r2SCAN+U gives W₉PoO₃₀ in P1̄ a calculated band gap of 1.2 eV.
HSE06+D3 gives KRe₈Te₈Se₈Cl₃₁ in P1 a magnetic moment of 0.0 μB per atom.
r2SCAN+rVV10 predicts that ZnMoTeO₆ in P2₁2₁2 has a bulk modulus of 71 GPa.
a hybrid's calculation of manganese's light (HSE06 ΔSCF on r2SCAN+U's structure, scaled to measurement) predicts that Ag2ZnCl4 in Fd-3m has an energy of Mn²⁺'s emission of 2.36 eV.
DFT (r2SCAN) gives CsBiWO₆ in Pnma (element: O, face: (0 1 1)) an energy of a vacancy of O in a face of -0.15 eV.
r2SCAN+rVV10 gives K₂₈H₂₆O in R3m a calculated band gap of 3.0 eV.
G₀W₀@r2SCAN (with r2SCAN's spin-orbit coupling added) predicts that CdS₂ in P4̄2₁m has a calculated least direct gap by G0W0 with spin-orbit coupling of 3.00 eV and a calculated excess of the least direct gap over the band gap by G0W0 with spin-orbit coupling of 0.22 eV.
r2SCAN+rVV10 predicts that sodium arsenide in Cmcm has a density of 2.38 g/cm³ and a cohesive energy of 2.03 eV/atom. Measurements on Na3As (Na3As type, P63/mmc) find a density of 2.37 g/cm³ (X-ray density).
r2SCAN+rVV10 predicts that CdSb₂O₆ in P4₂/mnm has a magnetic moment of 0.0 μB per atom.
DFT (r2SCAN) predicts that the (111) surface of Ca2AgSi3 in Fmmm (remark: on (111), N next to Ag and Ca, H to Ca and Si) has a barrier to splitting gaseous NH3 in r2SCAN of 0.19 eV, a barrier to splitting adsorbed NH3 in r2SCAN of 1.02 eV and a transition-state energy for splitting NH3 in r2SCAN of 0.19 eV.
HSE06+D3 gives SrCu2GeS4 in I-42m a calculated band gap of 1.8 eV. As measured, SrCu2GeS4 (trigonal) has a band gap of 2.8 eV.
r2SCAN+rVV10 gives ZrTiFeNiSb₂ in I2₁2₁2₁ a magnetic moment of 0.0 μB per atom.
DFT (r2SCAN) predicts that Ag₃Ni₂O₆ in P6₃/mcm has a density of 6.97 g/cm³, an energy above competing phases of 127 meV/atom, a cohesive energy of 3.67 eV/atom and a states at Fermi level of 0.50 per eV per atom.
r2SCAN+rVV10 gives Ba₂Mg(BO₃)₂ in R3̄m a bulk modulus of 105 GPa.
r2SCAN+rVV10 gives ScTiP₂ in R3̄m a density of 3.82 g/cm³, an energy above competing phases of 51 meV/atom, a cohesive energy of 5.53 eV/atom and a states at Fermi level of 0.53 per eV per atom.
DFT (r2SCAN) gives Ti2NbAu2B4 in P21/m a volume of 12 Å³ per atom.